Computed values

Formula, Symmetry, Case, measured, Functional, Remark, Result
TaRh3B, Pm-3m, on the lattice of HfRh3B, -, MVS, -, D(E) averaged from about 0.2 eV below to about 0.2 eV above E_F 1.335 states/eV per atom
C20H46N2O2Zn2, "P-1, No. 2", -, -, DFT-LDA, -, theoretical E_g^dir 3.766 eV
TaNb2MoCo8, "P3m1, No. 156", at p = 5 GPa, -, HISS, doubtful: the cell isn't fully relaxed, total magnetic moment per atom 1.63 Bohr magnetons per atom
cubic zinc(II) selenide, -, -, volume 22.55 Å³/atom (diffraction), Stillinger-Weber (force field), -, cell volume per atom 22.8 Å3/atom
C10H14O4Pt, P-1, -1% biaxial strain in the (001) plane, -, r2SCAN+rVV10, -, first-shell Pt bond distance (max.) 1.985 Å; relative change in the (001) interplanar spacing 0.632 %
Al3Cu4, "I4/mmm, No. 139", lattice fixed to that of Ti3Cu4, "unstrained Al3Cu4 (monoclinic): band gap 0 eV (metallic, no gap)", SCAN, -, theoretical energy gap 0.00 eV
Sc5Cu4Al, P4/mmm, +3% uniaxial strain along [100], -, HISS, -, theoretical energy gap 0.00 eV
MgS, P42/mnm, -, MgS (Fm-3m): formation enthalpy -346 kJ/mol (298.15 K), rVV10, doubtful: it includes the strain energy of another functional's geometry, ΔH_f -1.58 eV/atom
delta-Sb2Te, -, -, -, r2SCAN+D3(BJ), -, cell volume per atom 31.7 Å3/atom
Rh3GaGe2, "P6/mmm, No. 191", -, -, HSE03, -, D(E) averaged from about 0.2 eV below to about 0.2 eV above E_F 0.303 states/eV per atom
Au3PSe4, "Pmn21, No. 31", -, -, hybrid DFT (HSE06), -, ΔH_f -0.01 eV/atom
Y2CoTiO6, "R-3, No. 148", -, -, DFT (PBEsol), -, lowest q = 0 optical phonon frequency ν_opt (minus sign if imaginary) -119.9 cm^-1